Simulation summary

- TaZrBaNaO6 [F-43m]: SevenNet-l3i5 (machine-learned potential) bulk modulus 166 GPa
- BiBaLi [P-62m]: PBE electron effective mass 0.11 m_e
- t-zirconium(IV) oxide, -0.5% uniaxial strain along [001]: PBEsol volume 11.1 Å³/atom [lab value: unstrained ZrO2 (P42/nmc): volume 11.16 Å³/atom (diffraction)]
- PdPtSi2 [P2_1/m]: PBE formation energy -0.61 eV/atom
- ordered Ge0.5Si0.5O2 [Cmmm]: PBE0@PBE calculated band gap 5.28 eV
- NbZrPb2O6 [R3m]: LAK density of states within about 0.2 eV of the Fermi level 0.372 states/eV per atom
- PbSnSe2 [P4/mmm]: PW91 formation energy -0.52 eV/atom
- Mg3ZnO4 [R-3m]: PBEsol density 4.449 g/cm³, mean distance to the nearest neighbour 2.106 Å, lattice constant a 2.992 Å, lattice constant c 29.22 Å, shortest distance from Zn to another atom 2.137 Å
- molybdenum(IV) telluride [P2_1/m], +3% biaxial strain in the (001) plane: PBE+D3(BJ) longest distance from Te to its first shell of neighbours 2.847 Å, strain normal to the (001) plane -2.587 %
- Li3AlGa2S3Se3 [Cm]: r²SCAN+D3(BJ) (remark: doubtful) electron effective mass 0.44 m_e
- CuPt-ordered In0.5Ga0.5As [R3m], +2.4% biaxial strain in the (0001) plane, other dimensions held: PBEsol (remark: doubtful: the gap is so narrow that the bands may be crossed or inverted) calculated smallest direct gap 0.031 eV [lab value: In0.5Ga0.5As (alloy, F-43m): band gap 0.72 eV (polycrystal, 300 K, direct, n = 5e16 to 2.5e18 cm-3, photoconductivity)]
- PbGe7 [P3m1], +3.6% uniaxial strain along [1-100], other dimensions held: r²SCAN density of states within about 0.2 eV of the Fermi level 0.117 states/eV per atom
- MoWTaP3 [P-6]: PET-OMAD-S (machine-learned potential) shear modulus (Hill average) 114.4 GPa, Young's modulus (Hill average) 292.1 GPa, elastic constant C11 293.8 GPa, elastic constant C12 132.3 GPa, elastic constant C13 186.9 GPa, elastic constant C33 428.1 GPa
- ordered Hf0.75Zr0.25N [R-3m], +3% biaxial strain in the (10-10) plane, other dimensions held: PBE density of states within about 0.2 eV of the Fermi level 0.316 states/eV per atom, energy relative to the unstrained cell 37.54 meV/atom, mean in-plane stress, positive in tension 16.01 GPa
- Hg2STe [R3m]: PBE density of states within about 0.2 eV of the Fermi level 0.072 states/eV per atom
- ordered Li3P0.5As0.5 [P4/mmm]: PBE density of states within about 0.2 eV of the Fermi level 0.458 states/eV per atom
- Cd3SSe2 [I-4m2]: MACE-MPA-0 (machine-learned potential) bulk modulus 42 GPa
- zirconium orthogermanate [P-4m2], on the lattice of ZrHfO4: LDA calculated smallest direct gap 0.328 eV
- Ge2Sc2S2Te3 [Cm]: WC electron effective mass 0.51 m_e
- strontium dihydride [Fm-3m]: PBE static dielectric constant 9.6
- ordered Zr0.8Hf0.2O2 [R-3m], +2% biaxial strain in the (0001) plane: PBE calculated band gap 3.50 eV
- tistarite (dititanium trioxide): revPBE (remark: doubtful) density of states within about 0.2 eV of the Fermi level 0.348 states/eV per atom
- NaCr4Co3O12 [Im-3]: PBE+U largest spin moment on one atom 2.770 μB
- MgSnN2 [P3m1]: LDA formation energy -0.67 eV/atom
- Hg7SeSTe5 [Cm], -0.75% biaxial strain in the (001) plane: PET-OMAD-S (machine-learned potential) volume 32.0 Å³/atom
- SnRuSr2O6 [C2/m], -1% biaxial strain in the (100) plane: MACE-MPA-0 (machine-learned potential) volume 13.1 Å³/atom
- Nb2HfN3 [C2/m]: SevenNet-l3i5 (machine-learned potential) volume 11.3 Å³/atom
- Cd2HgSeTe2 [I-4m2]: MACE-MPA-0 (machine-learned potential) lowest optical phonon at the zone centre (negative if imaginary) 26.41 cm⁻¹
- SnZnCdO4 [Pmc2_1], at 4 GPa: PW91 electron effective mass 0.15 m_e
- AlGaO3 [R3]: PBE formation energy -2.41 eV/atom
- ReMoW2S8 [P-6m2], +3% shear strain between [1-100] and [0001]: r²SCAN density of states within about 0.4 eV of the Fermi level 0.205 states/eV per atom, spin polarisation near the Fermi level 45.77 %, largest spin moment on one atom 0.728 μB
- MgFBr [P63/mmc], +1.2% uniaxial strain along [1-100]: WC calculated band gap 3.91 eV